First-principles data

CaSnTi₂O₆ in P4mm was studied in r2SCAN meta-GGA (remark: doubtful), where its average nearest-neighbor distance equals 1.953 Å and its c equals 8.911 Å.

Zr₈C₄O in P4̄m2 was studied in DFT (PBEsol), where its near-Fermi-level density of states (DOS, window half-width ≈ 0.4 eV) equals 0.542 states/eV per atom.

Zr5Cd2C3 in R-3m was studied in PET-MAD-S 1.6 (machine-learned potential), where its ΔEf equals -0.75 eV per atom.

V₂CoIrSi₂ in P4̄m2 (with the lattice vectors of Nb₂CoIrSi₂) was studied in mBJ (remark: doubtful), where its conduction-band effective mass equals 0.46 mₑ.

Within DFT-LDA, Co₃Zn in R3̄m is found to have a calculated band-gap energy of 0.00 eV.

ordered Ba₂.₅Sr₁.₅CaZn in I4mm (I4mm ordering, 53% unlike pairs) was studied in DFT (PBEsol), where its bulk elastic modulus equals 14 GPa.

Within HSE06 hybrid DFT, SrNi₂Pb₂ in I4/mmm is found to have a calculated band-gap energy of 0.00 eV.

La4AgS7 in C2/m (-1.2% biaxial strain in the (010) plane) was studied in r2SCAN meta-GGA, where its elastic strain energy equals 2.463 meV atom⁻¹ and its mean in-plane normal stress in the tension-positive convention equals -1.260 GPa.

A two-dimensional (2D) nanosheet of SnZrS₂Se₂ was studied in HSEsol, where its calculated band-gap energy equals 0.00 eV.

Within DFT (PBEsol), Ti₂Ir₂Co₂ZnAl in P4̄m2 is found to have a bulk elastic modulus of 221 GPa.

Experimentally, unstrained C18H10Cl2O2S2 (P-1) has a volume of 11.20 Å³/atom (130 K, diffraction). C₁₈H₁₀Cl₂O₂S₂ in P1̄ (+0.75% [100] uniaxial strain) was studied in HSE06+D3, where its atomic volume equals 11.5 Å³ per atom.

Within HSE06 hybrid DFT, CsTaAs₂O₈ in C2/m (remark: doubtful) is found to have a hole effective mass mh* harmonically averaged over directions of 4.241 mₑ.

Sr₃Sc₂O₆ in I4/mmm (+2.25% [100]/[001] shear strain) was studied in r2SCAN meta-GGA, where its average nearest-neighbor distance equals 2.140 Å, its d_min(Sc–first shell) equals 1.960 Å and its longest center-to-vertex distance in the Sc coordination polyhedron equals 2.073 Å.

Within PET-MAD-S 1.6 (machine-learned potential), GeCSi₆ in Cmm2 is found to have a ΔEf of 0.29 eV per atom.

Sr₅PbSe₆ in P3̄1m (with the lattice vectors of Sr₅PbTe₆) was studied in PET-MAD-S 1.6 (machine-learned potential), where its bulk elastic modulus equals 17 GPa.

IBr₃ in P1̄ (under 1 GPa) was studied in MACE-MPA-0+D3(BJ) (machine-learned potential), where its atomic volume equals 34.2 Å³ per atom.

Within DFT (PBEsol), La₂PbSnO₆ in R3 is found to have a hole effective mass mh* harmonically averaged over directions of 2.122 mₑ and a median optical transition energy of 6.709 eV.

Cs₂NaTiCl₆ in Fm3̄m was studied in SOGGA11, where its calculated band-gap energy equals 0.00 eV.

Within HSE06 hybrid DFT, Ba₂MnTeO₆ in P4/mmm (P4/mmm ordering, 33% unlike pairs) is found to have a net spin moment of 0.40 μB per atom.

Nb₂TaMoSe₈ in Pmm2 was studied in rev-vdW-DF2, where its near-Fermi-level density of states (DOS, window half-width ≈ 0.4 eV) equals 0.661 states/eV per atom.

Fe₃Co₄Ge in P4/mmm was studied in TM, where its net spin moment equals 1.83 μB per atom.

Fe₄CoNi₁₅ in P4/mmm (-2% [110] uniaxial strain) was studied in HSE06 hybrid DFT, where its calculated band-gap energy equals 0.00 eV.

CsNaZnS₂ in C2/c (+1.5% [100] uniaxial strain) was studied in r2SCAN meta-GGA, where its hole effective mass mh* harmonically averaged over directions equals 0.918 mₑ, its elastic strain energy equals 0.266 meV atom⁻¹ and its uniaxial stress (+ tensile, − compressive) equals 0.245 GPa.

Nb3Ir3Ge2Si in P-62m was studied in r2SCAN meta-GGA, where its atomic volume equals 15.3 Å³ per atom.

BeCd₄Se₃Te₂ in Imm2 was studied in SevenNet-l3i5 (machine-learned potential), where its lowest optical phonon frequency at Γ (imaginary shown as negative) equals 26.55 cm-1.

In2Al2P3Sb in Cm (on the lattice of Ga2Al2P3Sb) was studied in r2SCAN meta-GGA, where its calculated band-gap energy equals 0.65 eV.

MgCN₂ in R3̄m was studied in vdW-DF-cx, where its hole effective mass mh* harmonically averaged over directions equals 1.213 mₑ.

CaPbSn2O6 in P4/mmm was studied in r2SCAN meta-GGA, where its calculated Eg (direct) equals 3.384 eV.

MgCd₂Te₃ in C2 (+1.5% [100]/[010] shear strain) was studied in DFT (PBEsol), where its conduction-band effective mass equals 0.07 mₑ.

Ti₃Te₂Se in C2/m was studied in BEEF-vdW, where its near-Fermi-level density of states (DOS, window half-width ≈ 0.4 eV) equals 0.817 states/eV per atom.

Ta3NbO10 in Cm (+1.6% biaxial strain in the (001) plane) was studied in DFT (PBEsol), where its calculated Eg (direct) equals 1.755 eV.

InAl₅As₃Bi₃ in P3m1 (with the lattice vectors of InAl₅As₃Sb₃) was studied in SOGGA11-X, where its calculated band-gap energy equals 1.90 eV.